Computed values

optPBE-vdW run on monoclinic MgCdSeS (No. 7) finished: formation energy referenced to the Pc phases of MgCdSe2 and MgCdS2 = 23.31 meV/atom
r2SCAN meta-GGA run on La2TaNb3Ru4 (C222) finished: min. optical phonon freq. at Γ (imag. as negative) = 71.40 cm-1
r2SCAN meta-GGA run on ZrTa2C (Cmmm) finished: density of electronic states g(E) within roughly 0.2 eV on either side of the Fermi level = 0.521 states/eV per atom, mean Fermi speed = 4.039 10⁵ m/s, isotropically averaged Drude plasma energy = 4.321 eV, ρ × λ (directional average) = 13.09 10⁻¹⁶ Ω m²
r2SCAN meta-GGA run on orthorhombic AlBNP (No. 25), (010) in-plane biaxial strain of -2% finished: volume per atom = 10.9 Å³ per atom
r2SCAN meta-GGA run on monoclinic CeZrPd2Sb2 (No. 12), +3% [11-20] uniaxial strain finished: magnetization M = 0.00 μB per atom
HSE06 hybrid DFT run on orthorhombic Ti5W (No. 65) finished: density of electronic states g(E) within roughly 0.2 eV on either side of the Fermi level = 0.696 states/eV per atom
HISS run on trigonal ZrSn2S5Se (No. 156) finished: theoretical band gap E_g = 1.66 eV
PET-OMat-S (machine-learned potential) run on rhombohedral KLaSe2 (No. 166) finished: volume per atom = 32.9 Å³ per atom
DFT-LDA run on tetragonal BaCu2O2 (No. 141) finished: theoretical E_g^dir = 1.243 eV
HSE06 hybrid DFT run on Y2S3 (P-3m1) finished: volume per atom = 23.3 Å³ per atom; vs experimental value: Y2S3 (P21/m): volume = 23.57 Å³/atom (293 K, diffraction)
DFT (PBEsol) run on trigonal KCdSbBr6 (No. 149) (remark: doubtful) finished: average electron effective mass = 0.95 m₀
WC run on cassiterite (tin dioxide), (100) in-plane biaxial strain of -0.75% finished: ΔE vs. the undeformed cell = 1.123 meV/atom, mean in-plane normal stress in the tension-positive convention = -1.975 GPa
r2SCAN+rVV10 run on rhombohedral barium carbonate (BaCO3) (No. 160), (0001) in-plane biaxial strain of -0.5% (remark: doubtful: it relaxed to a cell whose proportions differ from the given one's by over 8%) finished: ΔE vs. the undeformed cell = 0.192 meV/atom, mean in-plane normal stress in the tension-positive convention = -0.476 GPa
MS-PBEl run on triclinic rubidium tribromide (RbBr3) (No. 2) (remark: doubtful: it includes the strain energy of another functional's geometry) finished: formation energy from the elements = -0.99 eV atom⁻¹; vs experimental value: RbBr3 (Pnma): formation enthalpy = -100 kcal/mol (298 K)
HSE06 hybrid DFT run on tetragonal ScNb2Mn3 (No. 123) finished: min. optical phonon freq. at Γ (imag. as negative) = 84.66 cm-1
DFT (PBEsol) run on monoclinic K2I3Br (No. 12) finished: volume per atom = 49.5 Å³ per atom